GGA-PBEsol run on rhombohedral Sc2GaAlN4 (space group R3m, no. 160) finished: harmonic mean of the directional hole effective masses = 0.656 mₑ, G_VRH = 142.9 GPa, Hill Young's modulus E_H = 354.0 GPa, second-order elastic constant C11 = 449.9 GPa, second-order elastic constant C12 = 129.2 GPa
r²SCAN run on C40 molybdenum disilicide finished: volume per atom = 13.3 Å³ per atom; vs experiment: MoSi2 (I4/mmm): volume 13.42 Å³/atom (diffraction)
PW91 run on NaLi2F3 (space group Immm) finished: m_e* = 0.72 mₑ
r²SCAN+D3(BJ) run on trigonal CaCd2P2 (space group P-3m1, no. 164), in the CaZn2P2 lattice finished: harmonic mean of the directional hole effective masses = 0.235 mₑ
revPBE+D3(BJ) run on rhombohedral ZnSiN2 (zinc silicon nitride) (space group R3m, no. 160) finished: elastic-constant Debye temperature T_D = 666.4 K
revPBE+D3(BJ) run on BaAlSiH (space group P3m1), -0.8% uniaxial strain along [0001] finished: volume per atom = 20.0 Å³ per atom
WC run on tetragonal MgZnO2 (space group P4/mmm, no. 123), +0.8% (110) biaxial strain finished: volume per atom = 9.7 Å³ per atom
GGA-PBEsol run on cubic CdHg3S4 (space group P-43m, no. 215) finished: density = 6.899 g/cc, average distance from each atom to its closest neighbor = 2.537 angstrom, a = 5.875 angstrom, average bond length from Hg to its 4 closest atoms = 2.549 angstrom, average bond length from Cd to its 4 closest atoms = 2.530 angstrom
PET-MAD-S 1.6+D3(BJ) (machine-learned potential) run on tetragonal Be2SeS (space group P-4m2, no. 115) finished: volume per atom = 15.5 Å³ per atom
GGA-PBE run on trigonal PdCuSn2 (space group P-3m1, no. 164) finished: volume per atom = 20.0 Å³ per atom
PET-OMAD-S (machine-learned potential) run on rhombohedral Ga3AlAs4 (space group R3m, no. 160) finished: volume per atom = 22.8 Å³ per atom
PET-MAD-S 1.6 (machine-learned potential) run on TiNbGe (space group P3m1) (remark: doubtful: it relaxed to a cell whose proportions differ from the given one's by over 8%) finished: lowest zone-centre optic mode frequency (negative when imaginary) = 153.4 cm⁻¹
GGA-PBEsol run on cubic Laves phase LaAl2 (space group Fd-3m) finished: a = 8.059 angstrom, density = 4.896 g/cc, average distance from each atom to its closest neighbor = 3.013 angstrom; vs experiment: a = 8.18 Å (C15 (Cu2Mg type), diffraction), density 4.74 g/cm³ (X-ray density)
GGA-PBEsol run on TiTaW2 (space group P4/mmm) finished: a = 4.498 angstrom, c = 3.175 angstrom, density = 15.42 g/cc, average distance from each atom to its closest neighbor = 2.753 angstrom
r²SCAN run on tetragonal TaRuCo2 (space group P4/mmm, no. 123) finished: DOS within ~0.2 eV of E_F = 0.893 states/eV per atom, mean Fermi speed = 3.462 10⁵ m/s, intraband plasma frequency ω_p (isotropic average) = 5.032 eV, unscreened plasma energy in the basal plane = 4.736 eV, ω_p ∥ c = 5.578 eV, directionally averaged resistivity–mean free path product = 7.255 10⁻¹⁶ Ω m²
HSE run on InAs (indium(III) arsenide) finished: theoretical band gap = 0.48 eV; vs experiment: band gap 0.36 eV (cubic, 300 K)
PET-OMat-S (machine-learned potential) run on tetragonal RuNiAl2 (space group P4/mmm, no. 123), in the RuNiSi2 lattice finished: lowest zone-centre optic mode frequency (negative when imaginary) = 183.7 cm⁻¹
HSE06@PBE run on trigonal CaAlSiH (space group P3m1, no. 156), -2% (0001) biaxial strain finished: theoretical band gap = 0.87 eV
SCAN run on cubic In4SbP3 (space group P-43m, no. 215) finished: heat of formation = -0.25 eV per atom
r²SCAN run on Cu3Au-type Pt3Cd finished: volume per atom = 16.1 Å³ per atom
r²SCAN run on hcp Sr (space group P63/mmc) finished: DOS within ~0.2 eV of E_F = 1.262 states/eV per atom, mean Fermi speed = 3.348 10⁵ m/s, intraband plasma frequency ω_p (isotropic average) = 2.898 eV, unscreened plasma energy in the basal plane = 2.587 eV, ω_p ∥ c = 3.437 eV, directionally averaged resistivity–mean free path product = 28.25 10⁻¹⁶ Ω m²
revPBE run on rock-salt NaF (space group Fm-3m), at 1.5 GPa finished: theoretical band gap = 6.32 eV; vs experiment: NaF (Fm-3m) at ambient pressure: band gap 11.9 eV
r²SCAN+D4 run on tetragonal SiO2 (silicon dioxide) (space group I4_1/amd, no. 141) finished: theoretical band gap = 7.11 eV; vs experiment: SiO2 (quartz, P3121): band gap 9.0 eV (approximate)
DFT-LDA run on tetragonal Hf2Au (space group I4/mmm, no. 139) finished: volume per atom = 19.2 Å³ per atom; vs experiment: volume 20.19 Å³/atom (diffraction)